DFT results

compound  space group  system  functional  remark  top zone-centre optical mode [cm^-1]  lab value
CCr2  P-3m1  -  r2SCAN  without LO-TO splitting  708  -
L10 FeNi  -  +2% biaxial strain in (001), no Poisson relaxation  AM05  without LO-TO splitting  289  -
CdHgTe2  P3m1  +2% biaxial strain in the (0001) plane, other dimensions held  PBEsol  without LO-TO splitting  134  -
wurtzite AlN  P6_3mc  -  PBE  without LO-TO splitting  707  AlN (F-43m): highest zone-centre phonon 646 cm⁻¹ (film, infrared spectroscopic ellipsometry)
CoF2  P4_2/mnm  under biaxial strain of -1.6% in the (001) plane  LDA  without LO-TO splitting  490  -
MgCl2  Pnnm  -  PBEsol  without LO-TO splitting  317  -
CuAl3  Pm-3m  -  PBE  without LO-TO splitting  325  -
Na3Cd  Fm-3m  -  LDA  without LO-TO splitting  174  -